{"formula": "BaBr2", "sg": "P-3m1", "measured": "BaBr2 (Pnma): volume 33.90 Å³/atom (diffraction)", "xc": "r2SCAN+rVV10", "volume per atom [Å³ per atom]": 41}
{"formula": "hexagonal Ta6WN7", "sg": "P-6", "xc": "r²SCAN", "volume per atom [Å³ per atom]": 11}
{"formula": "trigonal La4Ni3Ir", "sg": "P-3m1", "xc": "r²SCAN", "volume per atom [Å³ per atom]": 27}
{"formula": "rhombohedral SrCa2Cd2S5", "sg": "R3m", "xc": "r2SCAN+rVV10", "volume per atom [Å³ per atom]": 22}
{"formula": "rhombohedral RbWF6", "sg": "R-3", "xc": "r²SCAN", "volume per atom [Å³ per atom]": 16}
{"formula": "cubic Y4CoAu3Pb4", "sg": "P-43m", "xc": "r²SCAN", "volume per atom [Å³ per atom]": 26}
{"formula": "TmNi2Ge2", "sg": "I4/mmm", "xc": "r²SCAN", "volume per atom [Å³ per atom]": 16}
{"formula": "Y4WN4", "sg": "P4/nmm", "xc": "r²SCAN", "volume per atom [Å³ per atom]": 15}
{"formula": "monoclinic YMgB5O10", "sg": "P2_1/c", "xc": "r²SCAN", "volume per atom [Å³ per atom]": 9}
{"formula": "CaYSbTe", "sg": "P4/mmm", "xc": "r2SCAN+rVV10", "volume per atom [Å³ per atom]": 31}
{"formula": "tetragonal Ti5Au4", "sg": "P4/nmm", "xc": "r²SCAN", "volume per atom [Å³ per atom]": 17}
{"formula": "orthorhombic Fe23B6", "sg": "Cmmm", "measured": "Fe23B6 (Fm-3m): volume 10.74 Å³/atom (diffraction)", "xc": "r²SCAN", "volume per atom [Å³ per atom]": 10}
{"formula": "triclinic CsTa6Te12", "sg": "P-1", "xc": "r2SCAN+rVV10", "volume per atom [Å³ per atom]": 34}
{"formula": "CsNb3O6", "sg": "Cm", "xc": "r2SCAN+rVV10", "volume per atom [Å³ per atom]": 17}
{"formula": "Li6MgHfO6", "sg": "R3", "xc": "r²SCAN", "volume per atom [Å³ per atom]": 9}
{"formula": "orthorhombic WCd7As16", "sg": "I222", "xc": "r2SCAN+rVV10", "volume per atom [Å³ per atom]": 24}
{"formula": "half-Heusler TiRuSb", "xc": "r²SCAN", "volume per atom [Å³ per atom]": 19}
{"formula": "rhombohedral Sr3Au2", "sg": "R-3", "measured": "volume 32.59 Å³/atom (diffraction)", "xc": "r2SCAN+rVV10", "volume per atom [Å³ per atom]": 33}
{"formula": "monoclinic KLiAgSbSe2S2", "sg": "C2", "xc": "r2SCAN+rVV10", "volume per atom [Å³ per atom]": 26}
{"formula": "MgHf2N2", "sg": "P-3m1", "xc": "r²SCAN", "volume per atom [Å³ per atom]": 14}
{"formula": "tetragonal ordered KIn0.5Ga0.5Te2", "sg": "I-42m", "xc": "r2SCAN+rVV10", "volume per atom [Å³ per atom]": 33}
{"formula": "cubic Li2Fe3Ir8Al3", "sg": "Pm-3m", "xc": "r²SCAN", "volume per atom [Å³ per atom]": 13}
{"formula": "monoclinic RuOsP4", "sg": "P2/m", "xc": "r2SCAN+rVV10", "volume per atom [Å³ per atom]": 15}
{"formula": "triclinic Cs2CuTaSe4", "sg": "P1", "xc": "r2SCAN+rVV10", "volume per atom [Å³ per atom]": 34}